Calculated properties

Crystal, Space group, Case, measured, Method, Remark, Result
BaSrSeTe, R3m, -, -, PBEsol, -, atomic volume 35.6 Å3/atom
T′-La2CuO4, I4/mmm, +3% biaxial strain in the (110) plane, "unstrained La2CuO4 (Cmce): highest zone-centre phonon 684 cm⁻¹ (10 K, infrared reflectance with Kramers-Kronig analysis)", PBEsol, without LO-TO splitting, highest optical phonon frequency at Γ 470 cm⁻¹
PbFe3, "P63/mmc, No. 194", -, -, LDA, -, atomic volume 13.6 Å3/atom
HfOsIrAl, F-43m, on the lattice of TiOsIrAl, -, MGGAC, -, calculated min. direct gap 0.991 eV
CuNiMg2, "Fm-3m, No. 225", -, -, PBEsol, -, B_0 87 GPa
Hf2SiGeO8, "I-4m2, No. 119", -, -, PBEsol, -, atomic volume 11.2 Å3/atom
Cu2AgSbTe4, "I-42m, No. 121", -, -, r2SCAN+SOC, -, atomic volume 29.6 Å3/atom
Al6TeO12, "R-3, No. 148", -, -, SevenNet-l3i5 (machine-learned potential), -, atomic volume 9.3 Å3/atom
RhBaO6I, "P312, No. 149", [11-20]–[0001] shear strain: +6.75%, -, r2SCAN+D3(BJ), without LO-TO splitting, highest optical phonon frequency at Γ 683 cm⁻¹
SnMoVTiS8, "P2/m, No. 10", -, -, r2SCAN+D3(BJ), -, formation energy from the elements -0.93 eV atom⁻¹
Sn4SSe2Te, "C2/m, No. 12", -, -, LDA, doubtful: it includes the strain energy of another functional's geometry, formation energy from the elements -0.40 eV atom⁻¹
Sn8Ni2AuPd, "I4/mmm, No. 139", -, -, TM, -, formation energy from the elements -0.28 eV atom⁻¹